Simulation summary

Nb3Co4Ge4 in Immm, No. 71; DFT-r2SCAN; average volume per atom: 13.8 Å^3/atom
Ba4SeTe3 in Cmmm; DFT-r2SCAN; a-axis length: 9.851 Å; unit-cell edge length b: 13.92 Å; length of lattice vector c: 4.919 Å; density: 4.978 g/cm³; average nearest-neighbor distance: 3.446 Å; average distance from Ba to its 6 nearest neighbors: 3.481 Å
Ag2In, (101)-oriented slab, thickness ≈ 8 Å, indexed as {610} in the underlying cubic cell, Sn substituted for the outermost In; DFT-HSE06 (remark: doubtful); DOS within ~0.2 eV of EF: 0.301 states/eV per atom
h-yttrium indium oxide, Y-site Sr (Sr_{Y}) (site 2 of 2), substituted fraction x = 1/6; DFT-r2SCAN; theoretical largest eigenvalue gap in the neighborhood of the Fermi level: 2.540 eV; theoretical energy gap between occupied and unoccupied states: 0.000 eV [experimental value: undoped YInO3 (P63cm): band gap = 3.8 eV (powder, diffuse reflectance edge)]
(11-20)-oriented Ti4SnN2O surface in P-6m2, No. 187, film 7.6 angstroms in thickness; DFT-HSE06 (remark: doubtful: it includes the strain energy of another functional's geometry); specific surface energy: 1.75 J/m²
Zr2AuAg in P4/mmm; DFT-PBEsol; theoretical energy band gap: 0.00 eV
LaH2Cl in R-3m, sheet, 1 layer; HISS; theoretical energy band gap: 3.60 eV
Ba2HgSbBi in Cmc2_1, No. 36, Sb-site Se (Se_{Sb}), substituted fraction x = 1/6; DFT-r2SCAN; a-axis length: 4.987 Å; unit-cell edge length b: 18.86 Å; length of lattice vector c: 8.310 Å; avg. dopant–NN distance (2 neighbors): 3.361 Å; volume change per atom: -0.293 %
GeAs2Te4 in R-3m, V substituting for Ge, 1 in 4; DFT (LDA); total spin magnetic moment of the cell: 2.989 Bohr magnetons; highest spin moment of any atom: 2.551 Bohr magnetons
Ta2NbGa2 in P4/mbm, (100) surface, 10.3 Å film; WC (remark: doubtful: it includes the strain energy of another functional's geometry); specific surface energy: 2.91 J/m²
BaTl2Mo2O8 in R-3m, No. 166; SevenNet-0 (machine-learned potential); average volume per atom: 19.4 Å^3/atom
(110)-oriented In2NAs surface in Pmc2_1, No. 26, film 10.1 angstroms in thickness; DFT-HSE06; E_vac − E_CBM: 4.41 eV
(110)-oriented IrPtSi surface in F-43m, No. 216, film 8.0 angstroms in thickness; vdW-DF (remark: doubtful: it includes the strain energy of another functional's geometry); specific surface energy: 1.85 J/m²
Cu17In2 in R-3m, No. 166, Cu-site Ni (Ni_{Cu}) (14-fold site), substituted fraction x = 1/34; DFT-PBEsol; DOS within ~0.4 eV of EF: 0.365 states/eV per atom
Ta3NbV2C6 in P3m1, No. 156, vanadium-site W (W_{V}) (site 2 of 2), substituted fraction x = 1/8; DFT-r2SCAN (remark: doubtful: the cells may differ in a second way, such as a distortion that only some of them made, so their differences needn't come from the stated change); DOS within ~0.4 eV of EF: 0.369 states/eV per atom
PbFCl-type NdSF; SevenNet-0 (machine-learned potential); average volume per atom: 18.2 Å^3/atom [experimental value: volume = 17.76 Å³/atom (diffraction)]